{"compound": "CeO2", "system": "(111) film, about 9 Å thick, with Se for the outermost O", "method": "r²SCAN", "ionization potential [eV]": 7.01}
{"compound": "(010) AlCdAgTe3 surface", "space_group": "Cm", "system": "4.4 Å slab", "method": "r²SCAN", "ionization potential [eV]": 5.47}
{"compound": "(11-20) ZnCd2MgSe4 surface", "space_group": "P3m1", "system": "8.4 Å slab", "method": "r²SCAN", "ionization potential [eV]": 6.22}
{"compound": "WMo2Se4Te2", "space_group": "Cm", "system": "sheet, 2 layers", "method": "r2SCAN+D3(BJ)", "remark": "doubtful", "ionization potential [eV]": 5.58}
{"compound": "FrCdP", "space_group": "P4/nmm", "system": "(100) surface, 9.0 Å film", "method": "HSE", "ionization potential [eV]": 3.19}
{"compound": "(001) AlSc3N4 surface", "space_group": "Pmmn", "system": "12.3 Å slab", "method": "HSE", "ionization potential [eV]": 3.73}
{"compound": "(11-20) In4NP3 surface", "space_group": "P3m1", "system": "4.0 Å slab", "method": "PBEsol+D3", "ionization potential [eV]": 5.31}
{"compound": "(100) Cs4TeHI surface", "space_group": "I4mm", "system": "5.6 Å slab", "method": "HSEsol", "ionization potential [eV]": 3.27}
{"compound": "(11-20) SnGe4Se2Te3 surface", "space_group": "R3m", "system": "8.3 Å slab", "method": "r²SCAN", "ionization potential [eV]": 4.82}
{"compound": "(010) Ca6SeTe5 surface", "space_group": "C2/m", "system": "13.2 Å slab", "method": "HSE", "ionization potential [eV]": 4.89}
{"compound": "AgInGeO4", "space_group": "I-4", "system": "(100) surface, 5.4 Å film", "method": "HSE", "ionization potential [eV]": 7.71}
{"compound": "(010) AlGa2PAs2 surface", "space_group": "Imm2", "system": "5.9 Å slab", "method": "r²SCAN", "ionization potential [eV]": 5.46}
{"compound": "(100) ZnBeGe2As4 surface", "space_group": "I-4", "system": "13.8 Å slab", "method": "SOGGA", "ionization potential [eV]": 5.00}
{"compound": "SrZn2F6", "space_group": "C2/m", "system": "(010) surface, 4.0 Å film", "method": "HSE", "ionization potential [eV]": 9.34}
{"compound": "(010) Al3In2PAs4 surface", "space_group": "Cm", "system": "8.2 Å slab", "method": "HSE", "ionization potential [eV]": 5.74}
{"compound": "Mo2SeS3", "space_group": "Pm", "system": "two-dimensional structure, 2-layer-thick film", "method": "r2SCAN+rVV10", "remark": "doubtful", "ionization potential [eV]": 5.95}
{"compound": "SiS", "space_group": "Cmc21", "system": "two-dimensional structure, 4-layer-thick film", "method": "HSE06+D3", "ionization potential [eV]": 5.37}
{"compound": "Pt3VS2Se6", "system": "two-dimensional structure", "method": "HISS", "ionization potential [eV]": 6.31}
{"compound": "(001) ZnSiO3 surface", "space_group": "Pnma", "system": "9.6 Å slab", "method": "GGA-PBEsol", "ionization potential [eV]": 6.90}
{"compound": "(010) La3NPBi surface", "space_group": "P21/m", "system": "8.6 Å slab", "method": "r²SCAN", "ionization potential [eV]": 3.04}
{"compound": "CoSb2O3Br2", "space_group": "P-1", "system": "two-dimensional structure, 2-layer-thick film", "method": "r2SCAN+rVV10", "remark": "not the ground state", "ionization potential [eV]": 5.76}
{"compound": "(11-20) CoLiRb2Cl6 surface", "space_group": "P-3m1", "system": "13.7 Å slab", "method": "GGA-PBEsol", "ionization potential [eV]": 5.68}
{"compound": "Zr2S3Se", "space_group": "Pmn21", "system": "two-dimensional structure, 2-layer-thick film", "experimental value": "ZrS1.5Se0.5 (alloy, P-3m1): ionisation energy = 6.74 eV ((001) face, photoemission threshold)", "method": "r²SCAN", "remark": "doubtful", "ionization potential [eV]": 6.42}
{"compound": "Pb5Sn2Se7", "space_group": "C2/m", "system": "(001) surface, 9.5 Å film", "method": "r²SCAN", "ionization potential [eV]": 4.67}
{"compound": "CsBH4", "system": "thin film exposing the (001) face, ≈14-Å-thick layer with the outermost H substituted by F, indices in the ordered crystal's lattice basis", "method": "GGA-PBEsol", "ionization potential [eV]": 6.19}
{"compound": "(100) Y2Be2SiO7 surface", "space_group": "P-421m", "system": "10.9 Å slab", "method": "HSE", "ionization potential [eV]": 6.81}
{"compound": "BaAu2Si", "space_group": "I41/amd", "system": "(110) surface, 3.8 Å film", "method": "HSE", "ionization potential [eV]": 3.60}
{"compound": "(100) TlCs2Sb surface", "space_group": "Imm2", "system": "11.5 Å slab", "method": "GGA-PBEsol", "ionization potential [eV]": 2.15}
{"compound": "BeCN2", "space_group": "I-4m2", "system": "(100) surface, 5.9 Å film", "method": "HSE", "ionization potential [eV]": 6.85}
{"compound": "Sn2Ti2ZrSe10", "system": "neutral selenium vacancy (V_Se) (next to 1 Sn and 2 Ti) in a sheet, supercell size: 30 atoms", "method": "BEEF-vdW", "ionization potential [eV]": 5.44}
{"compound": "(010) Cd2MgTe3 surface", "space_group": "Cc", "system": "6.9 Å slab", "method": "r²SCAN", "ionization potential [eV]": 5.61}
{"compound": "Ag2HgI4", "space_group": "I-42m", "system": "(101) surface, 22.6 Å film", "method": "GAM", "ionization potential [eV]": 5.90}